r2SCAN+rVV10 run on Ba8Bi3PI4 (R-3m) finished: volume = 44.6 Å³/atom
r²SCAN run on Au2AgMg3Sc2 (P-4m2, #115) finished: volume = 18.9 Å³/atom
r2SCAN+U run on Pu3ScCs2O12 (C2/m, #12) finished: volume = 18.0 Å³/atom
r2SCAN+rVV10 run on C11H17Br2InN4OS (P-1, #2) finished: volume = 10.8 Å³/atom
r²SCAN run on Al3Fe2La (Cmcm, #63) finished: volume = 18.0 Å³/atom
r²SCAN run on Ag4Ca5 (P2_1/c, #14) finished: volume = 28.0 Å³/atom
r²SCAN run on Co7Ti4Ge6 (Im-3m, #229) finished: volume = 13.0 Å³/atom
r²SCAN run on ZrNi4Sn (F-43m) finished: volume = 13.5 Å³/atom
r²SCAN run on CaSr2 (I4/mmm, #139) finished: volume = 52.0 Å³/atom
r²SCAN run on Ga4AuPt3Ca2 (P-4m2, #115) finished: volume = 19.2 Å³/atom
r²SCAN run on Fe2Al3Si3 (P21/c) finished: volume = 13.0 Å³/atom; vs measured: volume = 13.52 Å³/atom (294 K, diffraction)
r2SCAN+U run on NiMn2Fe3P6O24 (P1, #1) finished: volume = 11.9 Å³/atom
r2SCAN+rVV10 run on GaAg2Se3 (Cc, #9) finished: volume = 24.8 Å³/atom
r²SCAN run on In2PdBa8 (C2/m, #12) finished: volume = 44.4 Å³/atom
r²SCAN run on PtIr3Mg2Ge4 (P-4m2, #115) finished: volume = 17.0 Å³/atom
r2SCAN+U+rVV10 run on Mn2CdCl6 (P-31m, #162) finished: volume = 23.5 Å³/atom
r2SCAN+rVV10 run on C17H8Br2O3 (C2/c, #15) finished: volume = 11.3 Å³/atom
r²SCAN run on Pd15InBi4 (P4/mmm) finished: volume = 17.0 Å³/atom
r²SCAN run on BaRuTaO6 (P312) finished: volume = 15.4 Å³/atom
r2SCAN+rVV10 run on TiTl2I2Cl4 (I4/mmm, #139) finished: volume = 29.8 Å³/atom
r2SCAN+U run on UGeCl6 (R-3, #148) finished: volume = 28.4 Å³/atom
r2SCAN+rVV10 run on FeOCl-type zirconium nitride bromide finished: volume = 21.5 Å³/atom; vs measured: volume = 21.37 Å³/atom (diffraction)
r²SCAN run on Ni2Ru (C2/m) finished: volume = 11.6 Å³/atom
r2SCAN+rVV10 run on Bi2ZnFr4 (C222_1, #20) finished: volume = 50.8 Å³/atom